Calculated properties

When chalcopyrite MgSiN2 (I-42d) is calculated with DFT-PBEsol, the volume is 10.6 Å³/atom.

We ran SevenNet-l3i5 (machine-learned potential) on ordered Hf0.5Zr0.5O2 (Cmmm, #65) ((001) biaxial strain, ε = -1%) and found that its volume is 12.9 Å³/atom.

We ran PBE+D3(BJ) on ordered HfSTe0.5Se0.5 (P3m1, #156) ((0001) biaxial strain, ε = +2.4%) and found that its density of states within about 0.4 eV of the Fermi level is 0.127 states/eV per atom, its energy relative to the unstrained cell is 10.37 meV/atom and its mean in-plane stress, positive in tension is 2.957 GPa.

When Ta2Ru3Al3 (Pmmm, #47) is calculated with DFT-PBE, the density of states within about 0.2 eV of the Fermi level is 0.474 states/eV per atom.

When Nb4MnS8 (P63/mmc, #194) is calculated with DFT-PBEsol (remark: not the ground state), the lattice constant a is 6.600 Å, the lattice constant c is 11.79 Å, the density is 5.102 g/cm³ and the mean distance to the nearest neighbour is 2.404 Å. Experiment gives Nb4MnS8 (P63/mmc) a = 6.656, c = 12.459 Å (diffraction). Experiment gives Mn0.25NbS2 (alloy, hexagonal, P63/mmc) a density of 4.65 g/cm³.

We ran DFT-PBE on ordered Mg0.5Cd0.25Zn0.25Se (P4mm, #99) and found that its lowest optical phonon at the zone centre (negative if imaginary) is -70.36 cm⁻¹.

We ran r2SCAN+D3(BJ) on Na (Im-3m) and found that its computed band gap is 0.00 eV. When Na (Im-3m) is measured, the band gap is 0 eV (bcc, a metal, no gap).

We ran SevenNet-l3i5 (machine-learned potential) on CSi3O8 (C2/m) (remark: doubtful: it relaxed to a cell whose proportions differ from the given one's by over 8%; without LO-TO splitting) and found that its highest zone-center phonon frequency is 1194 cm-1.

We ran DFT-PBE on CuIn4 (I4/mmm, #139) (uniaxial strain ε = +3% along [001]) and found that its lattice constant a is 3.269 Å, its lattice constant c is 22.27 Å, its density is 7.296 g/cm³, its mean distance to the nearest neighbour is 3.032 Å, its shortest distance from In to its first shell of neighbours is 2.874 Å and its mean transverse strain is -1.049 %.

We ran DFT-PBE on ZnTiPt2 (Fm-3m, #225) and found that its volume is 15.3 Å³/atom.

We ran DFT-PBE on A15 Ta3Sn and found that its volume is 19.0 Å³/atom. As measured, it has a volume of 18.36 Å³/atom (diffraction).

When ZnS (P63mc, #186) (with the lattice vectors of ZnSe) is calculated with rSCAN, the computed smallest direct gap is 1.900 eV. As measured, unstrained ZnS (F-43m) has a band gap of 3.7 eV (295 K, optical transmission).